Calculated properties

When monoclinic AlCdAgTe3 (#9) is calculated with DD-r²SCANH with spin-orbit coupling, the computed E_g is 1.80 eV.
We ran G0W0 with spin-orbit coupling on tetragonal ZnCdMg2Se4 (#121) and found that its computed E_g is 3.18 eV.
When tetragonal In5PtY (#123) is calculated with DFT-r2SCAN, the shear modulus μ is 29 GPa and the E is 78 GPa.
When a (001)-oriented orthorhombic barium disilicide surface (#62) is calculated with DFT-r2SCAN, the ionisation energy is 3.27 eV.
When triclinic SrZnFeP2O8 (#2) is calculated with HSE06 (on a learned potential's structures, which DFT didn't relax again where its forces were small, with any size correction from that potential's own relaxations, and in HSE06's lattice), the HSE06-calculated migration energy E_m of H_i along the easiest route is 0.711 eV.
We ran DFT-HSE06 on tetragonal Sn8InFe7Cu16Se32 (#121) and found that its computed E_g is 0.00 eV.
We ran G0W0@r²SCAN on tetragonal PdPr2BaO5 (#127) (remark: 4f levels left out) and found that its minimum direct gap from r²SCAN-based G₀W₀ is 4.24 eV and its energy of the minimum direct gap above E_g in r²SCAN-based G₀W₀ is 0.02 eV.
We ran DFT-HSE06 on monoclinic SnGaInO5 (#10) and found that its computed E_g is 3.26 eV.
When scheelite-type praseodymium arsenate is calculated with DFT-HSE06 (remark: 4f moments left out), the magnetic moment per atom is 0.00 μ_B/atom.
When the (0001) surface of ScHCl2 (P63/mmc) is calculated with r²SCAN+rVV10, the electron affinity E_ea calculated with a semilocal XC functional is 3.66 eV and the semilocal IP is 7.02 eV.
When YMg11Ni (C2/m) is calculated with DFT-r2SCAN, the computed E_g is 0.00 eV.
We ran r²SCAN+rVV10 on trigonal Co2SbO6 (#162) and found that its magnetic moment per atom is 0.11 μ_B/atom.
We ran DFT-r2SCAN on monoclinic CaNb2O6 (calcium metaniobate) (#12) and found that its equilibrium crystal shape (ECS) elongation is 1.07, its Wulff shape flatness is 1.188, its percentage of total facet area from the dominant form in the equilibrium morphology is 31 %, its average surface energy γ_avg of the Wulff particle is 0.81 J/m², its 5 nm particle formation energy is -3.018 eV per atom and its degree of sphericity of the equilibrium crystal habit is 0.90.
When triclinic CaSi2B2O8 (#2) is calculated with DFT-r2SCAN (remark: without LO-TO splitting), the ω_max(Γ) is 1226 cm^-1. In experiments on CaSi2B2O8 (Pnma), the highest zone-centre phonon is 1175 cm⁻¹ (Raman).
We ran r²SCAN+U on MgNiSiO4 (Pnma) and found that its shear modulus μ is 79 GPa and its E is 201 GPa.
We ran DFT-r2SCAN on a (210)-oriented orthorhombic ZrHfSb surface (#62) and found that its r²SCAN adsorption energy of F is -2.783 eV.
When monoclinic Rb2B2Se7 (#15) is calculated with DFT-r2SCAN, the mass per unit volume is 3.89 g/cm3, the signed distance to the hull of all other phases (positive above) is -17 meV atom⁻¹ and the E_coh is 3.49 eV per atom.
When tetragonal AuMg2BS4 (#121) is calculated with DFT-r2SCAN (remark: no self-trapped carrier was found), the self-trapped hole (STH) binding energy is 0.00 eV.
We ran DFT-PBEsol on trigonal Ge3TeSe2 (#164) and found that its mass per unit volume is 5.64 g/cm3, its signed distance to the hull of all other phases (positive above) is 22 meV atom⁻¹ and its electronic density of states at the Fermi level N(E_F) is 0.09 per eV per atom.
We ran r²SCAN+rVV10 on tetragonal CdSiP2 (cadmium silicon phosphide) (#115) (face: (0 0 1)) and found that its area fraction of {001} facets in the Wulff shape is 2 %.
We ran DFT-HSE06 on KBO2 (R-3c) and found that its computed direct gap E_g^dir is 5.98 eV.
We ran DFT-r2SCAN on orthorhombic Ga2GeO5 (#63) and found that its mass per unit volume is 5.67 g/cm3, its signed distance to the hull of all other phases (positive above) is 56 meV atom⁻¹ and its E_coh is 4.90 eV per atom. Measurements on Ga2GeO5 (Pnnm) find a density of 4.98 g/cm³.
We ran DFT-r2SCAN on hexagonal Ni7Ti (#187) and found that its compression modulus is 210 GPa.
When a neutral Te vacancy in WTe4O5F20 (P-1) (Te-rich) is calculated with r²SCAN+rVV10, the defect formation enthalpy ΔH_f is 11.58 eV.
We ran DFT-r2SCAN on triclinic IrBaO5 (#2) (remark: with most of the surface rearranged) and found that its equilibrium crystal shape (ECS) elongation is 1.1, its Wulff shape flatness is 1.35, its percentage of total facet area from the dominant form in the equilibrium morphology is 34 %, its average surface energy γ_avg of the Wulff particle is 0.26 J/m² and its 5 nm particle formation energy is -1.263 eV per atom.
We ran DFT-r2SCAN on α-tellurium dioxide (#92) and found that its compression modulus is 40 GPa. As measured, TeO2 (P41212) has a bulk modulus of 44.92 GPa (tetragonal, 293 K, adiabatic, Hill average from single-crystal constants, ultrasonic pulse).
When orthorhombic CuY3Ge3 (#44) is calculated with DFT-r2SCAN, the magnetic moment per atom is 0.09 μ_B/atom.
When pyrochlore Mn2Lu2O7 is calculated with DFT-HSE06, the computed direct gap E_g^dir is 2.80 eV.
When Bi_Te in rhombohedral As2Te2Se (#166) is calculated with a hydrogen-like model (on r²SCAN+rVV10's band mass) (remark: a hydrogen-like estimate), the acceptor ionization energy is 0.00 eV and the deepest defect level measured from the nearest band edge is 0.00 eV.
When stannite-type silver zinc tin sulfide is calculated with DD-r²SCANH with spin-orbit coupling, the DD-r²SCANH E_g(min. direct) − E_g(fundamental) is 0.00 eV.
When monoclinic In2Na2SiS6 (#9) is calculated with DFT-r2SCAN, the shear modulus μ is 11 GPa and the E is 28 GPa.
We ran r²SCAN+rVV10 on monoclinic Mn15VSr8Sb16 (#8) and found that its shear modulus μ is 27 GPa and its E is 67 GPa.